Computed values

r2SCANh predicts that chalcopyrite LiInSe2 (space group I-42d) has a formation energy per atom of -1.09 eV/atom.
r2SCAN+rVV10 gives Cl₄CsMo (space group Cmcm) a maximum magnetic moment on an individual atom of 1.96 μ_B, a saturation magnetic polarisation Js of 0.00 T and an energy of the lowest non-ferromagnetic order relative to the ferromagnetic state of -88 meV per magnetic atom.
DFT (r2SCAN) gives rock-salt PbTe (space group Fm-3m) a G-modulus of 26.3 GPa and a Young's modulus of 65 GPa. In experiments on it, the shear modulus is 22.6 GPa and the Young's modulus is 56.9 GPa.
DFT (r2SCAN) predicts that D03 trimanganese silicide has a mean atomic volume of 11.2 Å3/atom. When it is measured, the volume is 11.71 Å³/atom (diffraction).
r2SCAN+rVV10 predicts that CuInSiTe₄ (space group I4̄) has a mean atomic volume of 30.9 Å3/atom.
r2SCAN+U predicts that HfMg₂O₄ (space group Fd3̄m) has a mean atomic volume of 11.4 Å3/atom.
r2SCAN+rVV10 gives KPtTl₂ (space group R3̄m) a computed band gap of 0.00 eV.
r2SCAN+U predicts that F₆MnRb (space group P1̄) (remark: the magnetic order is undecided) has a total magnetic moment per atom of 0.25 μB per atom.
r2SCAN linear response, Monte Carlo gives α-bismuth ferrite an AFM transition temperature T_N from linear-response Jij of 655 K. Experiment gives BiFeO3 (R3c) a Néel temperature of 643 K (bulk form).
hybrid DFT (HSE06) predicts that samarium oxide (space group R3̄c) has a formation energy per atom of -3.51 eV/atom. Experimentally, Sm2O3 (monoclinic, C2/m) has a formation enthalpy of -1823 kJ/mol (298 K).
PBEsol+DMFT at 600 K, paramagnetic gives Ba₄Fe₃O₁₂Ti (space group Im3̄) (double counting: following, kelvin: 600) a paramagnetic bandgap Eg calculated with DMFT of 0.5 eV, a largest persistent on-site moment along one axis in the paramagnetic DMFT solution of 3.8 μ_B and a largest DMFT instantaneous local moment m_inst along the spin quantisation axis of 3.97 μ_B.
r2SCAN+U fit to orders, Monte Carlo predicts that CrO₆OsSr₂ (space group P4/mcc) (transition: Néel) has a T_N (fit to magnetic configurations) of 586 K.
DFT (r2SCAN) predicts that C₂Co₂Y (space group P6₃/mmc) has a calculated density of 6.86 g/cc, an E_hull (compound itself excluded from the hull) of 204 meV atom⁻¹, a cohesive energy (E_coh) of 5.87 eV/atom and a total density of states (TDOS) at EF of 0.65 per eV per atom.
DFT (r2SCAN) gives LiScZnP2 (space group P3m1) a computed band gap of 0.42 eV.
DFT (r2SCAN) predicts that FeMnO₄Sc (space group P4₁22) has a formation energy per atom of -2.53 eV/atom.
DFT (PBE) gives La3Al (space group P4/mmm) a mean atomic volume of 32.3 Å3/atom.
r2SCAN+D3 predicts that C₃Lu₂N₈ (space group P6/mmm) has a mean atomic volume of 14.1 Å3/atom.
DFT (r2SCAN) gives Be₄Ir₃LaPt (space group P4/nmm) a bulk modulus of 160 GPa.
r2SCAN+D4 gives La₃Te₆Y (space group R3̄c) a mean atomic volume of 33.5 Å3/atom.
DFT (r2SCAN) predicts that NiSc₆Si₃ (space group Amm2) has a maximum magnetic moment on an individual atom of 0.11 μ_B, a saturation magnetic polarisation Js of 0.06 T and an abs(P(EF)) of 32 %.
a fit to the RPA's screening (on r2SCAN's bands) gives GaInS₄Zn (space group R3m) an inverse range of the dielectric screening of 1.26 Å⁻¹.
r2SCAN+U predicts that 2H-barium cobaltite has a formation energy per atom of -1.96 eV/atom.
r2SCAN+rVV10 predicts that IrSiV (space group F4̄3m) has a total magnetic moment per atom of 0.00 μB per atom.
r2SCAN+rVV10 gives Cu₂RbSe₄Ta (space group Ama2) a formation energy per atom of -0.85 eV/atom.